With GGA-PBE, we obtain for a sheet of B₂CS (remark: doubtful) a VBM depth below vacuum of 4.71 eV.

Measurements on AlN (P63mc) find a volume of 10.43 Å³/atom (diffraction). Calculations on B1 aluminum nitride with r2SCAN+rVV10 yield an average volume per atom of 8.2 A^3/atom.